SmCuGa3 (I4mm): calculated and measured properties

Volume
- calculated, r2SCAN: 17.98 Å³/atom
- experiment: 18.13 Å³/atom (293 K, diffraction)